DFT results

In experiments on GaPd2Zr (Fm-3m), a = 6.375 Å (polycrystal, powder XRD). r2SCANh gives GaPd₂Zr [Fm-3m] an a of 6.399 Å. Measurements on Ta2C (P-3m1) find a volume of 13.77 Å³/atom (293 K, diffraction). r2SCAN+D4 gives α-ditantalum carbide [P-3m1] a volume per atom of 13.8 A^3/atom. Measurements on CaS (Fm-3m) find a = 5.68 Å (NaCl type, 298 K). r2SCAN+D4 predicts that rocksalt calcium monosulfide has an a of 5.679 Å. Measurements on MnPtSn (F-43m) find an ordered moment of 3.52 μB (cubic half-Heusler, for Mn, 2 K, powder neutron diffraction). vdW-DF2 gives C1b MnPtSn a spin magnetic moment μS on the manganese atom of 3.87 Bohr magnetons. B3LYP gives O₁₁Pb₂Se₂V₂ [P-1] (single point on the r2SCAN geometry) a calculated Eg^dir of 4.04 eV. HSE06+D3 predicts that CdSe₄SnTl₂ [I-42m] has a volume per atom of 26.6 A^3/atom. Experimentally, HoPO4 (I41/amd) has a formation enthalpy of -1972 kJ/mol (powder, 298.15 K, oxide-melt solution calorimetry). GGA-PBE gives HoPO4 [I41/amd] a ΔHf of -3.03 eV atom⁻¹. SCAN predicts that Heusler Pd₂SnTi has a ΔHf of -0.65 eV atom⁻¹. PBE0 predicts that Cd4As2Br3 [Pa-3] (on the r2SCAN+rVV10 structure) has a calculated Eg^dir of 2.52 eV. rVV10 predicts that TbIG (Tb₃Fe₅O₁₂) [Ia-3d] (remark: 4f moments left out) has a spin magnetic moment μS on the iron atom of 3.50 Bohr magnetons. In the lab, ZrCl4 (P2/c) shows a = 6.361, b = 7.407, c = 6.256 Å (X-ray diffraction, on the paper's own axes). SCAN gives ZrCl4 [P2/c] an a of 6.426 Å, a unit-cell edge length b of 7.464 Å, a length of lattice vector c of 6.272 Å and an interaxial angle β of 108.42 °. Experiment gives SbSBr (Pnma) a = 8.2, b = 3.95, c = 9.7 Å (diffraction, on the paper's own axes). rev-vdW-DF2 gives antimony sulfide bromide (SbSBr) [Pnma] an a of 8.266 Å, a unit-cell edge length b of 3.959 Å and a length of lattice vector c of 9.814 Å. Measurements on MgB4 (Pnma) find a volume of 9.04 Å³/atom (diffraction). BLYP gives MgB4 [Pnma] a volume per atom of 9.1 A^3/atom. In the lab, Cl3CsIn (I4/m) shows an optical gap of 2.9 eV (charge-ordered distorted double perovskite, 300 K, optical absorbance in diamond anvil cell). LAK predicts that Cl₃CsIn [I4/m] has a calculated E_gap of 2.56 eV. Experiment gives Si3Zr5 (P63/mcm) a = 7.886 Å (hexagonal). r2SCAN+D4 gives Mn5Si3-type Si₃Zr₅ [P6₃/mcm] an a of 7.983 Å and a length of lattice vector c of 5.560 Å. optB88-vdW predicts that Pt₃Tm [Pm-3m] (remark: 4f moments left out) has a magnetic moment of 0.00 μB/atom. When BiOBr (P4/nmm) is measured, the optical gap is 2.72 eV (powder, Kubelka-Munk plot, indirect (exponent 1/2), UV-vis diffuse reflectance). HSE06 with spin-orbit coupling predicts that tetragonal bismuth(III) oxybromide (structure relaxed with r2SCAN+rVV10) has a calculated E_gap of 2.69 eV. In the lab, NaBH4 (P42/nmc) shows a bulk modulus of 22.2 GPa (tetragonal). r2SCAN0 predicts that beta-sodium tetrahydridoborate [P4₂/nmc] has a compression modulus of 22 GPa. In experiments on HgCl (I4/mmm), the volume is 27.35 Å³/atom (diffraction). r2SCANh gives calomel (mercury monochloride) a volume per atom of 28.4 A^3/atom. r2SCAN+D4 predicts that delafossite CuAlO2 [R-3m] has a ΔHf of -2.32 eV atom⁻¹. Experimentally, Fe4O5 (Cmcm) has a volume of 9.94 Å³/atom (diffraction). PBE+D3 gives Fe₄O₅ [Cmcm] (remark: D3 may have made this false) a volume per atom of 10.0 A^3/atom. As measured, Cs2Ge3Se8Zn (P212121) has a = 7.576, b = 12.619, c = 17.654 Å (293 K, diffraction, on the paper's own axes). BLYP predicts that Cs₂Ge₃Se₈Zn [P2₁2₁2₁] (remark: it relaxed far from the starting structure) has an a of 7.905 Å, a unit-cell edge length b of 14.735 Å and a length of lattice vector c of 18.527 Å. Experiment gives FePt (P4/mmm) a = 2.722, c = 3.7 Å (diffraction). r2SCAN+D4 gives L10 iron platinum [P4/mmm] an a of 2.725 Å and a length of lattice vector c of 3.716 Å. LAK gives red bronze KMo3O9 [C2/m] a ΔHf of -2.24 eV atom⁻¹.